First-principles data

inverse spinel magnesium gallate [Imma] was studied in DFT (PBE), where its average electron effective mass equals 0.25 m0.

Within rSCAN, Mg3ZnO4 [Imm2] (-1% uniaxial strain along [100]) is found to have an average electron effective mass of 0.33 m0.

Sn$_{3}$Si$_{3}$N$_{8}$ [Pm] ((010) in-plane biaxial strain of +2.4%, no out-of-plane cell relaxation) was studied in r2SCAN meta-GGA, where its average electron effective mass equals 0.28 m0.

Within DFT-LDA, GeSi5N8 [I-4] (+1.5% uniaxial strain along [110]) (remark: doubtful) is found to have an average electron effective mass of 0.68 m0.

the lanthanum chromium oxide La$_{2}$CrO$_{6}$ [I$\bar{4}$2m] (-0.5% (001) biaxial strain) was studied in DFT (PBE) (remark: doubtful), where its average electron effective mass equals 1.52 m0.

Within DFT (PBE), a 2D slab of W$_{2}$Mo$_{2}$Se$_{3}$STe$_{4}$ (biaxially strained in plane by +0.5%) is found to have an average electron effective mass of 0.53 m0.

wurtzite aluminum antimonide [P6$_{3}$mc] (-0.5% (11$\bar{2}$0) biaxial strain) was studied in GLLB-SC, where its average electron effective mass equals 0.17 m0. When unstrained AlSb (zincblende, F-43m) is measured, the electron mass is 0.39 m_e.

Mg$_{2}$SnGeO$_{6}$ [R3] was studied in DFT (PBE), where its average electron effective mass equals 0.27 m0.

Within DFT (PBEsol), In$_{6}$AsPO$_{8}$ [P23] (remark: doubtful: the gap is so narrow that the bands may be inverted) is found to have an average electron effective mass of 0.15 m0.

Within mBJ, SnSiO$_{4}$ [C2] (-1.2% (010) biaxial strain) is found to have an average electron effective mass of 0.90 m0.

the potassium sodium oxide KNaO [F$\bar{4}$3m] was studied in DFT (PBE), where its average electron effective mass equals 0.36 m0.

the copper indium gallium oxide Cu$_{2}$InGaO$_{4}$ [Imm2] was studied in r2SCAN meta-GGA, where its average electron effective mass equals 0.47 m0.

Within WC, the barium strontium zirconium oxide Ba$_{3}$SrZr$_{2}$O$_{8}$ [Amm2] (remark: doubtful) is found to have an average electron effective mass of 0.53 m0.

Within DFT-LDA, gamma-Ge3N4 [Fd-3m] is found to have an average electron effective mass of 0.19 m0.

Within DFT (PBE), Li$_{2}$Sr$_{2}$PAs [Pmm2] (remark: doubtful) is found to have an average electron effective mass of 0.86 m0.

A sheet of NiV2O6 (+1% biaxial strain in its plane) was studied in PBEsol+U, where its average electron effective mass equals 1.11 m0.

Cs2TaNbO6 [Pmm2] was studied in DFT (PBEsol) (remark: doubtful), where its average electron effective mass equals 0.50 m0.

Within DFT-LDA, InGa4BN6 [P3m1] is found to have an average electron effective mass of 0.20 m0.

Within r2SCAN+rVV10, the yttrium indium oxide YIn$_{3}$O$_{6}$ [R3] is found to have an average electron effective mass of 0.28 m0.

Within DFT (PBE), LuScSi2O7 [C2] (+1.6% biaxial strain in the (010) plane, other dimensions held) is found to have an average electron effective mass of 2.59 m0.

Within r2SCAN meta-GGA, Sn$_{2}$GeSi$_{3}$N$_{8}$ [Pm] (-1.2% uniaxial strain parallel to [001]) is found to have an average electron effective mass of 0.35 m0.

Within MS2, Hf3ZrO8 [P-4m2] (-1.2% biaxial strain in the (001) plane) is found to have an average electron effective mass of 1.03 m0.

Within DFT (PBE), GaN (gallium nitride) (+2% (0001) biaxial strain) is found to have an average electron effective mass of 0.14 m0. When unstrained GaN (P63mc) is measured, the electron mass is 0.22 m_e (300 K, experimental literature value).

Within r2SCAN meta-GGA, a 2D slab of HSnPO$_{3}$ (+0.75% in-plane uniaxial strain perpendicular to the shortest lattice vector) is found to have an average electron effective mass of 1.53 m0.